DFT results

Formula & Space group & Case & Method & Remark & Result & lab value \\
\hline
cubic Pt$_2$Si & Fm-3m, cubic & - & r2SCAN & - & ΔH$_f$ -0.76 eV/atom & Pt2Si (I4/mmm): formation enthalpy -213 kJ/mol (298 K) \\
orthorhombic Ba$_3$HfTi$_2$O$_9$ & Pmm2, orthorhombic & +1.6% biaxial strain in the (001) plane & PBE0 & - & calculated min. direct gap 4.561 eV & - \\
monoclinic Ba$_3$MnO$_4$F & C2/c, monoclinic & - & r2SCAN & - & total magnetic moment per atom 0.44 μB per atom & - \\
Zr3RhCo2Tl3 & P-62c & - & PBE & - & a-axis length 7.405 Å; lattice parameter c 7.208 Å & - \\
CuInS2 & Pmn21 & - & PET-MAD-S 1.6 (machine-learned potential) & - & mean atomic volume 21.3 Å³/atom & CuInS2 (I-42d): volume 21.04 Å³/atom (diffraction) \\
NaCl & - & +1% uniaxial strain along [001] & revPBE & without LO-TO splitting & highest-frequency Γ mode without LO–TO splitting 134 cm-1 & NaCl (Fm-3m): highest zone-centre phonon 164 cm⁻¹ (film, far-infrared transmission) \\
orthorhombic Ta$_3$VO$_{10}$ & Amm2, orthorhombic & +1.5% shear strain between [001] and [100] & r2SCAN & - & E$_{strain}$ -0.373 meV per atom; shear stress -0.191 GPa & - \\
InScAsCl & R3m & at 2 GPa & rev-vdW-DF2 & - & electron effective mass m* 1.21 m_0 & - \\
Pb2BiVO6 & P4/mmm & at 12 GPa & PBEsol & not the ground state & electron spin polarization in an energy window around E$_F$ 88.30 %; maximum local spin moment 0.821 Bohr magnetons & - \\
monoclinic Ti$_6$TaVC$_4$ & Cm, monoclinic & at 3 GPa & PBEsol & - & DOS near E$_F$ (about ±0.4 eV) 0.636 states/eV per atom & - \\
InAl3N4 & P3m1 & - & GW (G0W0@PBEsol) & - & calculated energy gap 2.60 eV & - \\
rhombohedral Y$_2$Ga$_5$N$_7$ & R-3m, rhombohedral & - & PET-MAD-S 1.6 (machine-learned potential) & - & mean atomic volume 10.8 Å³/atom & - \\
orthorhombic TbPr$_2$MnB$_7$ & Cmcm, orthorhombic & - & PBE & - & a-axis length 3.525 Å; unit-cell edge length b 16.49 Å; lattice parameter c 9.436 Å & - \\
orthorhombic Zr$_3$NbTi$_4$Si$_8$ & Pmm2, orthorhombic & +1.6% biaxial strain in the (001) plane & r2SCAN & - & DOS near E$_F$ (about ±0.4 eV) 0.522 states/eV per atom & - \\
monoclinic Ta$_4$WTi$_2$C$_7$ & Cm, monoclinic & -0.8% biaxial strain in the (001) plane & LAK & doubtful: the average over energy may be far from the value at the Fermi level itself, and can even change the other way & DOS near E$_F$ (about ±0.4 eV) 0.287 states/eV per atom & - \\
orthorhombic InGaAsSb & Pmm2, orthorhombic & +3% biaxial strain in the (001) plane, other dimensions held & PET-MAD-S 1.6 (machine-learned potential) & - & E$_{strain}$ 17.24 meV per atom; ⟨σ$_∥$⟩ (tension positive) 3.023 GPa & - \\
tetragonal ordered Hf$_{0.75}$Zr$_{0.25}$N & I4/mmm, tetragonal & +2.4% biaxial strain in the (110) plane, other dimensions held & PET-OMat-S (machine-learned potential) & - & E$_{strain}$ 23.07 meV per atom; ⟨σ$_∥$⟩ (tension positive) 12.42 GPa & - \\
trigonal Pt$_3$Se$_4$Te$_2$ & P-3m1, trigonal & - & PBE+D3(BJ) & - & a-axis length 3.875 Å; lattice parameter c 14.69 Å; density 10.05 g/cm3; mean nearest-neighbour (NN) spacing 2.582 Å; minimum first-shell distance around Pt 2.550 Å; d$_{max}$ from Pt to its first coordination shell 2.637 Å & - \\
hexagonal CoAg & P-6m2, hexagonal & -3.6% uniaxial strain along [11-20], other dimensions held & PBEsol & - & DOS near E$_F$ (about ±0.2 eV) 1.124 states/eV per atom; ⟨v$_F$⟩ 2.959 10⁵ m/s; electron spin polarization in an energy window around E$_F$ -73.75 %; maximum local spin moment 1.731 Bohr magnetons & - \\
rhombohedral RuCo$_3$Si$_4$ & R3, rhombohedral & +2% biaxial strain in the (0001) plane & MACE-MPA-0 (machine-learned potential) & - & E$_{strain}$ 10.96 meV per atom; ⟨σ$_∥$⟩ (tension positive) 7.427 GPa & - \\
monoclinic Hf$_3$Si$_3$N$_8$ & Pm, monoclinic & - & PBE & - & electron effective mass m* 0.79 m_0 & - \\
T2-MgAl$_2$C$_2$ & - & -2.4% biaxial strain in the (11-20) plane, other dimensions held & PBEsol & - & electron effective mass m* 0.36 m_0 & - \\
cubic AuZn$_3$ & Pm-3m, cubic & - & PBEsol & without LO-TO splitting & highest-frequency Γ mode without LO–TO splitting 181 cm-1 & - \\
tetragonal LaYB$_8$C$_4$ & I4/mmm, tetragonal & - & PET-OMat-S (machine-learned potential) & - & lowest ω$_{opt}$(Γ) (< 0 if imaginary) -123.1 cm-1 & - \\